First-principles data

Formula & Symmetry & Case & Method & Remark & Calculated band gap [eV] & experimental value \\
\hline
Pb2Si2CGe3 & Cmm2 & - & DFT-PBE & - & 0.0 & - \\
BaSrHfTiO$_{6}$ & F$\bar{4}$3m, no. 216 & under biaxial strain of -0.75% in the (001) plane & r2SCANh & - & 3.8 & - \\
Ga$_{2}$SbCl & P$\bar{6}$m2, no. 187 & at a pressure of 2 GPa & rSCAN & - & 0.0 & - \\
potassium bismuth niobium oxide K$_{2}$BiNbO$_{6}$ & Fm$\bar{3}$m, no. 225 & - & HSE06@PBE & - & 1.8 & - \\
chromium manganese telluride CrMnTe$_{2}$ & P$\bar{3}$m1, no. 164 & cell parameters taken from CrFeTe$_{2}$ & AM05 & - & 0.0 & - \\
Sc$_{4}$N$_{3}$F$_{3}$ & C2, no. 5 & +2% uniaxial deformation along [100], cell otherwise fixed & DFT-PBE & - & 1.9 & - \\
fcc titanium & - & - & WC+SOC & - & 0.0 & Ti (P63/mmc): band gap = 0 eV (a metal, no gap) \\
Pb6SSe3Te2 & Pm & - & LAK & - & 1.0 & - \\
MgBi2TiO6 & R-3 & +1.5% biaxial strain in the (0001) plane & DFT-HSE06 & - & 3.7 & - \\
m-zirconium oxide & - & ε_[001] = -1%, uniaxial & HSE06@PBE & - & 5.6 & unstrained ZrO2 (P21/c): band gap = 5.5 eV \\
MgLa2WO6 & R-3 & - & PBE+U & doubtful: the gap is so narrow that the bands may be crossed or inverted & 0.1 & - \\
SrRuO$_{3}$ (monostrontium ruthenate) & I4/mcm, no. 140 & (001)-plane biaxial strain: -2.4%, cell clamped out of plane & DFT-PBE & - & 0.0 & unstrained SrRuO3 (phase not stated): band gap = 0 eV (metallic, no gap) \\
tungsten molybdenum sulfide WMoS$_{4}$ & P2/m, no. 10 & - & WC & - & 0.0 & WMoS4 (alloy, P63/mmc): band gap = 1.4 eV (photoluminescence at ambient conditions) \\
Ru$_{3}$Rh$_{2}$Al$_{5}$ intermetallic & P4/mmm, no. 123 & under biaxial strain of +2% in the (100) plane & DFT-PBE & - & 0.0 & - \\
iron nickel boride FeNiB$_{2}$ & Pmn2$_{1}$, no. 31 & ε_[100] = -1.5%, uniaxial & DFT-PBE & - & 0.0 & - \\
antiperovskite CdCNi$_{3}$ & Pm$\bar{3}$m, no. 221 & - & WC & - & 0.0 & band gap = 0 eV (cubic anti-perovskite, a metal, no gap) \\
hafnium zirconium tin sulfide Hf$_{2}$Zr$_{2}$SnS$_{10}$ & P$\bar{3}$m1, no. 164 & (0001)-plane biaxial strain: +1.5%, cell clamped out of plane & PBE+D3(BJ) & - & 0.9 & - \\
aluminum gallium magnesium oxide AlGaMgO$_{4}$ & R3m, no. 160 & at a pressure of 9 GPa & DFT-HSE06 & - & 5.1 & - \\
CaF2-type platinum dialuminide & - & under biaxial strain of -1% in the (001) plane & rVV10 & - & 0.0 & unstrained PtAl2 (Fm-3m): band gap = 0 eV (a metal, no gap) \\
niobium tungsten molybdenum selenide NbW$_{2}$MoSe$_{8}$ & Pmm2, no. 25 & ε_[001] = -1%, uniaxial & DFT-PBE & - & 0.0 & - \\
cesium zinc chloride CsZnCl$_{3}$ & R$\bar{3}$m, no. 166 & - & PW91 & - & 3.1 & - \\
CdTe (cadmium(II) telluride) & - & under biaxial strain of +1% in the (111) plane & DFT-PBE & - & 0.5 & unstrained CdTe (cubic, F-43m): band gap = 1.44 eV (direct) \\
AgBr & F-43m & +0.5% biaxial strain in the (001) plane & HSE06@PBE & - & 2.4 & unstrained AgBr (Fm-3m): band gap = 2.5 eV (powder, UV-vis diffuse reflectance) \\
Al$_{2}$CS & R3m, no. 160 & under biaxial strain of -1% in the (0001) plane & DFT-PBEsol & - & 0.7 & - \\